First-principles data

formula, symmetry, method, computed energy band gap [eV], lab value
Li2PbGeS4, "I-4, no. 82", PBE+D3(BJ), 1.08, Li2PbGeS4 (I-42m): band gap 2.41 eV